First-principles data

Task: estimate the CAM-B3LYP result for Ba<sub>2</sub>WO<sub>5</sub> in Pnma, no. 62.
Answer: calculated lowest direct band-gap energy E<sub>dir</sub> 7.558 eV
Measurements on it find a band gap of 3.9 eV (powder, UV-vis diffuse reflectance).

Task: estimate the GW (G0W0 from HSE06) result for SrTi<sub>3</sub>O<sub>7</sub> in P2<sub>1</sub>/m, no. 11 (-2% uniaxial strain along [100]).
Answer: calculated lowest direct band-gap energy E<sub>dir</sub> 5.074 eV

Task: estimate the HSEsol result for BaMgAsF in P4/nmm.
Answer: calculated lowest direct band-gap energy E<sub>dir</sub> 2.168 eV

Q: What does HSE06 give for HgPb4S5 in R-3m?
A: The calculated lowest direct band-gap energy E<sub>dir</sub> is 1.048 eV.

Task: estimate the GFN1-xTB (tight binding) result for CSi<sub>5</sub> in R32, no. 155 (+1% biaxial strain in the (0001) plane).
Answer: calculated lowest direct band-gap energy E<sub>dir</sub> 0.617 eV

Task: estimate the PBEsol+D3 result for MgHg<sub>5</sub>S<sub>6</sub> in C222, no. 21 (remark: doubtful: the gap is so narrow that the bands may be crossed or inverted).
Answer: calculated lowest direct band-gap energy E<sub>dir</sub> 0.106 eV

Q: What does r2SCAN+rVV10 give for SrSnO<sub>2</sub>Br<sub>2</sub> in P4mm, no. 99?
A: The calculated lowest direct band-gap energy E<sub>dir</sub> is 0.172 eV.

Q: What does DD-RSH-CAM give for SnFI in Pnma, no. 62?
A: The calculated lowest direct band-gap energy E<sub>dir</sub> is 3.470 eV.

Q: What does DD-r2SCANH give for CFN in Pmmn, no. 59 (at 1.5 GPa)?
A: The calculated lowest direct band-gap energy E<sub>dir</sub> is 10.26 eV.

Q: What does rSCAN give for Li4HF3 in Pm-3m (+1.5% uniaxial strain along [111], other dimensions held)?
A: The calculated lowest direct band-gap energy E<sub>dir</sub> is 7.649 eV.

Task: estimate the PBEsol result for Zn4Cd6SeSTe8 in P1 (+1% biaxial strain in the (001) plane, other dimensions held).
Answer: calculated lowest direct band-gap energy E<sub>dir</sub> 0.660 eV

Task: estimate the HSE06+D3 result for Al6Se5S in P3m1 (-1.5% biaxial strain in the (0001) plane).
Answer: calculated lowest direct band-gap energy E<sub>dir</sub> 3.244 eV, harmonic average of the effective mass of holes over crystal directions 0.629 m0, ΔE vs. the undeformed cell 4.517 meV/atom and average in-plane stress (tensile positive) -1.928 GPa

Q: What does SOGGA11 give for Zr<sub>2</sub>N<sub>2</sub>Te in Immm, no. 71 (+1% biaxial strain in the (001) plane)?
A: The calculated lowest direct band-gap energy E<sub>dir</sub> is 0.477 eV.

Q: What does revM06 give for PbMg<sub>2</sub>As<sub>2</sub>O<sub>8</sub> in R-3, no. 148?
A: The calculated lowest direct band-gap energy E<sub>dir</sub> is 7.712 eV.

Q: What does HSE06+D3 give for Bi<sub>2</sub>OS<sub>2</sub> in P4/nmm, no. 129?
A: The calculated lowest direct band-gap energy E<sub>dir</sub> is 1.336 eV.
In experiments on it, the band gap is 0.99 eV (tetragonal layered, CeOBiS2 type, powder, diffuse reflectance).

Task: estimate the GW (G0W0 from r2SCAN) result for SnClI<sub>3</sub> in P6<sub>3</sub>mc, no. 186.
Answer: calculated lowest direct band-gap energy E<sub>dir</sub> 4.110 eV

Q: What does QSGW give for GaBN<sub>2</sub> in P3m1, no. 156 (+2% biaxial strain in the (0001) plane, other dimensions held)?
A: The calculated lowest direct band-gap energy E<sub>dir</sub> is 5.444 eV.

Task: estimate the DD-r2SCANH result for GaVO<sub>4</sub> in Pnc2, no. 30.
Answer: calculated lowest direct band-gap energy E<sub>dir</sub> 3.498 eV

Q: What does PBEsol+D3(BJ) give for Ga2Al4P3Sb3 in P-4m2?
A: The calculated lowest direct band-gap energy E<sub>dir</sub> is 0.443 eV.

Q: What does SCAN give for PbB<sub>2</sub>O<sub>3</sub>F<sub>2</sub> in P31m, no. 157?
A: The calculated lowest direct band-gap energy E<sub>dir</sub> is 5.925 eV.

Task: estimate the PBEsol result for CaNaAuGeS<sub>4</sub> in C2, no. 5.
Answer: calculated lowest direct band-gap energy E<sub>dir</sub> 1.610 eV

Q: What does HSE06 give for Pb₆Mg₂TeSSe₆ in #107?
A: The calculated lowest direct band-gap energy E<sub>dir</sub> is 0.610 eV.

Task: estimate the r2SCAN+D3(BJ) result for C2Cl4N3P in Cmcm (+1% biaxial strain in the (001) plane).
Answer: calculated lowest direct band-gap energy E<sub>dir</sub> 4.022 eV

Q: What does r2SCAN0 give for BeZn3Te4 in I-42m?
A: The calculated lowest direct band-gap energy E<sub>dir</sub> is 3.727 eV.

Q: What does RS-DDH give for CdZn<sub>5</sub>S<sub>5</sub>Se in P3m1, no. 156?
A: The calculated lowest direct band-gap energy E<sub>dir</sub> is 2.680 eV.

Q: What does HSE06 give for Sc2O3 in C2/m?
A: The calculated lowest direct band-gap energy E<sub>dir</sub> is 5.678 eV.
In experiments on Sc2O3 (Ia-3), the band gap is 6.0 eV (approximate).

Q: What does LDA give for C<sub>3</sub>H<sub>5</sub>Br<sub>5</sub>NNb in Pna2<sub>1</sub>, no. 33?
A: The calculated lowest direct band-gap energy E<sub>dir</sub> is 1.621 eV.

Task: estimate the SCAN result for In<sub>3</sub>VO<sub>7</sub> in R3m, no. 160.
Answer: calculated lowest direct band-gap energy E<sub>dir</sub> 3.219 eV

Task: estimate the HSE06+D3(BJ) result for C6H13ClN2 in Cmc21.
Answer: calculated lowest direct band-gap energy E<sub>dir</sub> 6.199 eV

Q: What does evGW0@r2SCAN give for Mg<sub>4</sub>Mo<sub>3</sub>WN<sub>8</sub> in Imm2, no. 44?
A: The calculated lowest direct band-gap energy E<sub>dir</sub> is 2.303 eV.

Q: What does WC give for Mg<sub>2</sub>TaN<sub>3</sub> in Cmce, no. 64?
A: The calculated lowest direct band-gap energy E<sub>dir</sub> is 1.717 eV.

Task: estimate the HSE06+D3 result for SbOCl in P4/nmm, no. 129.
Answer: calculated lowest direct band-gap energy E<sub>dir</sub> 3.836 eV and median of the optical transition energies 6.879 eV